C10H8ClCuN2S (P-1): theory against experiment

Volume. Calculations give 10.83 Å³/atom with r²SCAN+rVV10. Experiment gives 11.48 Å³/atom (298 K, diffraction).